First-principles data

According to HSE06+D3, lutetium silicide (LuSi) in Cmcm has a lattice parameter along the a axis of 4.090 Å, a cell length b of 10.130 Å and a unit-cell edge length c of 3.705 Å. As measured, it has a = 4.15, c = 3.75 Å (on the paper's own axes).
At the PBE level, ScAlO₃ perovskite in Pnma shows a C33 of 376 GPa, a C44 of 111 GPa and a C66 of 147 GPa.
According to vdW-DF3-opt2, cadmium ferrite (CdFe₂O₄) has a computed band gap of 0.4 eV. Experiment gives CdFe2O4 (Fd-3m) a band gap of 2.3 eV (n-type electrode).
According to r²SCAN+D4, silver palladium oxide (Ag₂PdO₂) in Immm has a lattice parameter along the a axis of 2.996 Å, a cell length b of 4.546 Å and a unit-cell edge length c of 9.856 Å. In experiments on Ag2PdO2 (Immm), a = 3.008 Å (X-ray powder diffraction, on the paper's own axes).
According to PBE, PrNi5 in P6/mmm has a volume of 14 Å³ per atom. Experimentally, it has a volume of 14.17 Å³/atom (diffraction).
According to LDA, HgSb4S8 in C2/c has a computed band gap of 0.8 eV. In experiments on it, the band gap is 1.68 eV.
According to r²SCAN+D3, CsCeCdSe3 in Cmcm (remark: in its own antiferromagnetic order) has a magnetization M of 0.0 μB/atom.
According to r2SCAN, Cr2O3 in R-3c has a formation energy from the elements of -2.5 eV atom⁻¹. Experiment gives Cr2O3 (R-3c) a formation enthalpy of -1139.7 kJ/mol (298 K).
At the r²SCAN+rVV10 level, Cl1 Cr1 O1 in Pmmn shows a magnetization M of 1.0 μB/atom.
At the revPBE+D3 level, orthorhombic NdGaO₃ shows a maximum Gamma-point phonon wavenumber with the LO-TO correction of 661 cm-1.
At the r²SCAN+D4 level, lanthanum nickel carbide (LaNiC₂) in Amm2 shows a lattice parameter along the a axis of 3.993 Å, a cell length b of 4.528 Å and a unit-cell edge length c of 6.101 Å. Measurements on LaNiC2 (Amm2) find a = 3.957, b = 4.561, c = 6.199 Å (orthorhombic CeNiC2 type, 300 K, neutron powder diffraction, on the paper's own axes).
According to B3LYP, Bi1 O8 Se2 V1 in P2₁/c (remark: it relaxed far from the starting structure) has a computed lowest direct bandgap of 4.59 eV.
According to vdW-DF-cx, Nb5Ge3 in I4/mcm has a lattice parameter along the a axis of 10.133 Å and a unit-cell edge length c of 5.106 Å. As measured, it has a = 10.14, c = 5.15 Å (W5Si3 type).
At the SCAN level, lithium barium gallium selenide (LiBa₄Ga₅Se₁₂) in P-42₁c shows a formation energy from the elements of -1.4 eV atom⁻¹.
At the rVV10 level, reedmergnerite (NaSi₃BO₈) shows a formation energy from the elements of -2.7 eV atom⁻¹.
At the r²SCAN+D4 level, NaAlGe in P4/nmm shows a volume of 21 Å³ per atom. In the lab, it shows a volume of 21.46 Å³/atom (diffraction).
According to r²SCANh, LiH in Fm-3m has a compression modulus of 36 GPa. When LiH (Fm-3m) is measured, the bulk modulus is 33.6 GPa (polycrystal, 298 K, isothermal, 7Li isotope, Murnaghan fit, static compression).
At the r²SCANh level, As1 Sb1 in R3m shows a formation energy from the elements of 0.0 eV atom⁻¹.
According to r²SCANh, B6 Na3 O13 V1 in P2₁2₁2₁ has a lattice parameter along the a axis of 7.643 Å, a cell length b of 10.162 Å and a unit-cell edge length c of 12.441 Å. In experiments on it, a = 7.736, b = 10.188, c = 12.57 Å (273 K, diffraction, on the paper's own axes).
According to LDA, Ca3 Cr2 O12 Si3 in Ia-3d (remark: in its own antiferromagnetic order) has a magnetization M of 0.0 μB/atom.
According to r²SCAN+D3, aluminum tungsten oxide (Al₂W₃O₁₂) in Pbcn (remark: D3 may have made this false; the highest of several in any direction) has a longitudinal optical phonon frequency at the Γ point of 1065 cm-1.
At the vdW-DF2 level, L21 Pd₂TiIn shows a formation energy from the elements of -0.4 eV atom⁻¹.
At the MS2 level, Nowotny–Juza LiZnN shows a volume of 10 Å³ per atom. Measurements on LiZnN (F-43m) find a volume of 9.67 Å³/atom (diffraction).
At the revPBE+D3 level, HoPt₃ intermetallic in Pm-3m shows a lattice parameter along the a axis of 4.039 Å. In the lab, HoPt3 (Pm-3m) shows a = 4.064 Å (diffraction).
According to r²SCAN+D3, Cu6Sn5 in C2/c has a formation energy from the elements of 0.0 eV atom⁻¹. Measurements on Cu6Sn5 (C2/c) find a formation enthalpy of -77.4 kJ/mol (η', 298 K).
According to vdW-DF3-opt2, potassium copper gallium selenide (K₂CuGa₃Se₆) in C2/c has a lattice parameter along the a axis of 11.053 Å, a cell length b of 11.070 Å, a unit-cell edge length c of 20.739 Å and a β of 97.73 degrees.
According to vdW-DF3-opt2, LaTi2Al20 in Fd-3m has a longitudinal sound velocity of 7.19 km/s, a transverse sound speed cT of 4.37 km/s and a characteristic Debye temperature Θ of 556 K.
According to PBE+D3, 1T-VSe₂ (remark: the same as without the splitting, since it is a metal in PBE+D3) has a maximum Gamma-point phonon wavenumber with the LO-TO correction of 355 cm-1.
At the HSE06 level, B1 KF shows a formation energy from the elements of -2.8 eV atom⁻¹. When it is measured, the formation enthalpy is -2.94 eV/atom (298 K).
At the PBE+D3 level, LiCa3OsO6 in R-3c shows a spin contribution to the Os magnetic moment of 1.21 μ_B. Experimentally, it has an ordered moment of 2.2 μB (for Os, neutron powder diffraction).
At the r²SCANh level, AgIO3 in Pca21 shows a volume of 16 Å³ per atom. In experiments on it, the volume is 15.94 Å³/atom (diffraction).
According to HSE06, zinc oxide (ZnO) (remark: the highest of several in any direction) has a longitudinal optical phonon frequency at the Γ point of 586 cm-1. Measurements on it find a zone-centre LO phonon of 574 cm⁻¹ (wurtzite, A1, bulk, Raman).